PET-MAD, on a structure that it relaxed and DFT didn't gives the (101̄1) face of TbNi₃CuZn (R3m, #160) an adsorption energy of C by a learned potential, which relaxed the structure of 2.01 eV, an adsorption energy of O by a learned potential, which relaxed the structure of -1.24 eV and an adsorption energy of C less that of O by a learned potential, which relaxed the structure of 3.25 eV.
VASP (mBJ) gives 2H-SiC with a thickness of 10 µm and a doping density of 1 × 10¹⁶ cm⁻³ a breakdown voltage of 997 V, a peak field at breakdown of 1.88 MV/cm, an electrons' drift velocity at breakdown of 1.09 10⁷ cm/s and a holes' ionisation threshold of 4.67 eV.
r2SCAN meta-GGA gives Lu2Cu2In (P4/mbm) a density of 10.00 g/cm³, an energy above competing phases of -40 meV/atom, a cohesive energy of 4.20 eV/atom and a states at Fermi level of 0.68 per eV per atom.
r2SCAN+D4 gives 1T-Nb₂CS₂ (P3̄m1, #164) a magnetic moment of 0.0 μB/atom.
r2SCAN+rVV10 gives Na₂SiS₃ (Cmc2₁, #36) a volume of 23 Å³/atom.
r2SCAN meta-GGA gives the (0001) surface of YRe2 (P63/mmc) a surface energy of 2.2 J/m2.
r2SCAN meta-GGA gives Ru₂B (P6₃/mmc, #194) a magnetic moment of 0.0 μB/atom.
r2SCAN meta-GGA predicts that ScSbO₃ (Pnma, #62) has a formation energy of -2.5 eV/atom.
r2SCAN meta-GGA predicts that Pb₂Cd(BO₃)₂ (P3̄, #147) has an electron effective mass of 1.48 m_e.
r2SCAN+rVV10 predicts that the (100) face of defect chalcopyrite HgAl₂Se₄ has an ionization potential of 6.2 eV.
HSE (33% exact exchange) defect energies in mass action predicts that ZnTe with Li impurities at 10^16 cm⁻³, grown at 570 °C under conditions corresponding to 1 on a scale from anion-poor (0) to anion-rich (1) has a log10 of the holes per cm³ of 16.53.
r2SCAN meta-GGA predicts that YNiSn (Pnma, #62) has a density of 7.28 g/cm³, an energy above competing phases of -41 meV/atom, a cohesive energy of 4.72 eV/atom and a states at Fermi level of 0.52 per eV per atom.
HSE06 hybrid DFT gives ThSnCl6 (P-6) a computed least direct gap of 4.33 eV.
r2SCAN meta-GGA gives PrPd₂In (P6₃/mmc, #194) a volume of 22 Å³/atom.
Our DFT code (r2SCAN) predicts that SnO grown in a hydrogen ambient (10^−2 bar, 300 °C, anion share 1) with Na at a doping level of 10^18.5 cm⁻³ and given a post-growth anneal at 250 °C (remark: hydrogen from H2 or its compound with the anion, whichever gives it the lower chemical potential) has a log10 of the holes per cm³ of 19.36, a log10 of the solubility per cm³ of 19.14 and a supersaturation of -0.0864 eV.
Our DFT code (r2SCAN) gives WSe₂ with Nb impurities at 10^20.6 cm⁻³, grown at 1100 °C under conditions corresponding to 0.6 on a scale from anion-poor (0) to anion-rich (1) a log10 of the holes per cm³ of 20.60, an acceptor level of 0.0823 eV and a supersaturation of -0.328 eV.
r2SCAN+rVV10 predicts that the (101̄1) face of BaAuAs (P6₃/mmc, #194) has a surface energy of 0.9 J/m2.
r2SCAN+rVV10 gives the (001) face of demicheleite-(Cl) (BiSCl) a surface energy of 0.3 J/m2.
r2SCAN meta-GGA predicts that CaNiGe (Pnma, #62) has a formation energy of -0.5 eV/atom.
When Zn3TeO6 (C2/c) is measured, the volume is 11.32 Å³/atom (293 K, diffraction). r2SCAN meta-GGA predicts that Zn₃TeO₆ (R3̄, #148) has a volume of 11 Å³/atom.
PET-MAD, by classical dynamics predicts that Ca₂LaNbO₆ (R3, #146) (element: O, temperature: 1200, vacancies: 2) (remark: an upper limit) has a log10 of O's tracer diffusion coefficient (or its upper limit) at 1200 K with 2% of its sites empty, in dynamics under a universal potential of -6.32 cm²/s and a log10 of O's ionic conductivity (or its upper limit) at 1200 K with 2% of its sites empty, in dynamics under a universal potential of -0.86 S/cm.
VASP (PBEsol with hybrid band edges) predicts that GaP with Be impurities at 10^18.5 cm⁻³, grown at 1000 °C under conditions corresponding to 0.6 on a scale from anion-poor (0) to anion-rich (1) has a log10 of the holes per cm³ of 18.40, an acceptor level of 0.0392 eV and a supersaturation of -0.457 eV.
DFT (PBE) predicts that Ca₂Y₃Pb₃ (P6₃/mcm, #193) has a formation energy of -0.6 eV/atom.
r2SCAN+rVV10 predicts that Cs₂SnBr₂Cl₄ (I4/mmm, #139) has a volume of 32 Å³/atom.
HSE06 hybrid DFT gives KTl₂InCl₄ (Imm2, #44) a computed band gap of 2.0 eV.
r2SCAN meta-GGA gives a neutral vacant B site in MgAlBO₄ (Pnma, #62) a change of the net moment by a vacancy of 3 μB.
r2SCAN meta-GGA gives EuThN₂ (R3̄m, #166) a formation energy of -1.6 eV/atom.
r2SCAN+rVV10 gives BaYSb (I4/mmm, #139) (face: (0 0 1)) a mean surface energy of the equilibrium shape of 0.56 J/m², a share of the equilibrium shape on its main form of face of 45 %, a flatness of the equilibrium shape of 1.88, an elongation of the equilibrium shape of 1, a formation energy of a 5 nm particle of -0.861 eV per atom and a share of the equilibrium shape on {001} of 45 %.
Our DFT code (LDA) gives C-face 3C-SiC(111) terminated with 2/3 ML NC and 1/3 ML As under −3% strain (remark: counted from the hydrogen-terminated face) an added surface stress of -5.54 N/m.
r2SCAN meta-GGA gives the (001) face of LaScO₃ (Imma, #74) a surface energy of 1.3 J/m2.
DFT (PBEsol) predicts that InAs/GaInPAs (cation first, ε = +1.5% in GaInPAs) has a size of the barrier's strain of 3.86 %.
HSE06 with PBEsol spin-orbit shift and charged-cell correction gives cubic (3C) SiC with gallium doping of 10^18.05 cm⁻³, grown at 1400 °C and anion share 1 an acceptor level of 0.181 eV.